Calculated properties

Within r²SCAN+D3, EuCl2·2H2O (space group C2/m) is found to have a volume of 16.2 Å³/atom.
CoB2O3F2 (space group Cmc2_1, No. 36) was studied in r²SCAN+U+rVV10, where its formation energy equals -2.50 eV/atom.
the lanthanum gadolinium aluminum oxide LaGdAl2O6 (space group Pmn2_1, No. 31) was studied in DFT-r2SCAN, where its largest atomic moment equals 6.88 μB, its magnetisation equals 0.77 T and its lead of parallel spins over the best other order equals 0.0 meV per magnetic atom.
Within r²SCAN+D4, POCl2F (space group P2_1/c, No. 14) is found to have a net magnetic moment of 0.00 μB/atom.
Within DFT-HSE06, YThAsTe2 (space group R3m) is found to have a theoretical band gap of 0.85 eV.
Within DFT-HSE06, cubic K3Sb (space group Fm-3m) is found to have a theoretical band gap of 1.36 eV. Measurements on K3Sb (Fm-3m) find a band gap of 1.4 eV (cubic, p-type).
the barium zirconium oxide Ba2ZrO4 (space group I4/mmm, No. 139) was studied in r²SCAN+rVV10, where its net magnetic moment equals 0.00 μB/atom.
PON (space group Pca21) was studied in r²SCAN+rVV10, where its net magnetic moment equals 0.00 μB/atom.
MnCrO3 (space group R3) was studied in r²SCAN+U, where its volume equals 9.9 Å³/atom.
Within DFT-r2SCAN, BaLu2ZnO5 (space group Immm) is found to have a density of 8.72 g/cm³, an energy above competing phases of 45 meV/atom and a cohesive energy of 6.04 eV/atom.
the barium yttrium copper germanide BaYCu2Ge2 (space group P-3m1, No. 164) (element: H) was studied in DFT-r2SCAN, where its theoretical band gap once filled with H equals 0.00 eV.
Within DFT-PBE, the lithium niobium sulfide Li3NbS4 (space group I-43m, No. 217) is found to have a formation energy of -1.05 eV/atom.
BiSn2Se2I3 (space group C2/m, No. 12) was studied in r²SCAN+rVV10, where its net magnetic moment equals 0.00 μB/atom.
LiPt2Be intermetallic (space group Fm-3m, No. 225) was studied in DFT-r2SCAN, where its formation energy equals -0.72 eV/atom.
Within the RPA on the volume (on PBEsol's orbitals), Li2GeO3 (space group C2/m, No. 12) is found to have a volume by the RPA of 8.39 Å³ per atom. When Li2GeO3 (Cmc21) is measured, the volume is 10.66 Å³/atom (diffraction).
the iron gallium arsenide Fe3GaAs (space group P-6m2, No. 187) was studied in DFT-PBE, where its volume equals 13.7 Å³/atom.
beta-BaB2O4 was studied in DFT-HSE06, where its theoretical band gap equals 6.54 eV. Measurements on it find a band gap of 6.2 eV (β, single crystal, 298 K, direct).
Within r²SCAN+U, Ba3FeSbO7 (space group I4mm, No. 107) is found to have a density of 6.43 g/cm³.
Within DFT-r2SCAN, CdMoTeO6 (space group P-42_1m, No. 113) is found to have a net magnetic moment of 0.00 μB/atom.
Lu13Ni5 intermetallic (space group Immm, No. 71) was studied in DFT-r2SCAN, where its density equals 10.24 g/cm³, its cohesive energy equals 4.62 eV/atom and its states at Fermi level equals 1.061 per eV per atom.
MoRhGeAs (space group P21/m) was studied in DFT-r2SCAN, where its formation energy equals -0.31 eV/atom.
Within DFT-PBE, YVO4 (space group P4/nbm) (no spin) is found to have a volume of 12.0 Å³/atom. In the lab, YVO4 (I41/amd) shows a volume of 13.28 Å³/atom (diffraction).
TlMnO3 (space group C2/m) was studied in r²SCAN+U, where its volume equals 15.9 Å³/atom.
Within DFT-HSE06, Cs2PtF6 (space group P-3m1) is found to have a volume of 19.7 Å³/atom.
Within the learned potential PET-OMATPES, at its own relaxed structure and not DFT's, the strontium iron oxide SrFe2O4 (space group P2_1/m, No. 11) is found to have a volume in a learned potential, at its own relaxed structure of 13.07 Å³ per atom, a formation energy in a learned potential, at its own relaxed structures of -2.024 eV per atom and an energy above rivals in a learned potential, at its own relaxed structures of 17 meV per atom. As measured, SrFe2O4 (P21/c) has a volume of 14.32 Å³/atom (diffraction).
KMnBO3 (space group P2_13, No. 198) was studied in r²SCAN+U, where its net magnetic moment equals 0.00 μB/atom.
the rubidium gold rhodium chloride Rb2AuRhCl6 (space group Fm-3m, No. 225) was studied in DFT-HSE06, where its theoretical least direct gap equals 1.69 eV.
Within DFT-r2SCAN, the europium nickel copper arsenide Eu2NiCuAs2 (space group Imm2, No. 44) is found to have a volume of 20.4 Å³/atom.
Within r²SCAN+rVV10, NaH6AsO6 (space group R3) is found to have a formation energy of -1.28 eV/atom.
Within DFT-HSE06, the lithium zinc oxide Li2ZnO2 (space group P-4m2, No. 115) is found to have a formation energy of -1.68 eV/atom.
Within DFT-PBE, KBe(BH4)H2 (space group P2_1, No. 4) is found to have a net magnetic moment of 0.00 μB/atom.
the sodium lanthanum bismuth oxide NaLa2BiO6 (space group P2_1/c, No. 14) was studied in DFT-r2SCAN, where its volume equals 14.7 Å³/atom.